DFT results

compound	space group	functional	volume [Å³/atom]	experimental value
Co2OCl2	Fddd	r²SCAN	15.9	-
WZrNa<sub>2</sub>N<sub>4</sub>	I-4, tetragonal	r²SCAN	15.9	-
TcRbF<sub>5</sub>	P4/mmm, tetragonal	HSE06+D3	18.4	-
NiSrF<sub>6</sub>	R-3m, rhombohedral	r²SCAN+U	12.1	volume 12.02 Å³/atom (diffraction)
Th<sub>3</sub>BiSe<sub>4</sub>Cl	Amm2, orthorhombic	HSEsol	25.3	-
VCrNaO<sub>6</sub>	C2, monoclinic	r²SCAN	15.6	-
CoGeO<sub>3</sub>	C2/c, monoclinic	r²SCAN+rVV10	10.9	volume 11.11 Å³/atom (diffraction)
Zr2BeB3	P6/mmm	r²SCAN	11.0	-
PtK<sub>2</sub>As<sub>2</sub>	Cmcm, orthorhombic	r²SCAN	27.3	-
MgCo2MnO4	P2	r²SCAN+U	9.9	-
MgCr3O6	R3	r²SCAN+rVV10	9.5	-
Sn<sub>2</sub>Hf<sub>5</sub>Te<sub>4</sub>S<sub>8</sub>	C2/m, monoclinic	r²SCAN+rVV10	27.6	-
CrO<sub>2</sub>H<sub>2</sub>	I4<sub>1</sub>22, tetragonal	r²SCAN	10.0	-
SnPtLaLi	F-43m, cubic	GGA-PBE	21.2	-
AgTlF<sub>4</sub>	I-4m2, tetragonal	GGA-PBE	20.3	-
Ti2TaCo6Ge3	I4/mmm	r²SCAN	12.5	-